Calculated properties

In experiments on unstrained MnAlF5 (Cmcm), the volume is 12.03 Å³/atom (diffraction). HSE predicts that MnAlF5 (Immm) (+0.8% biaxial strain in the (100) plane) has an atomic volume of 12.5 Å^3/atom.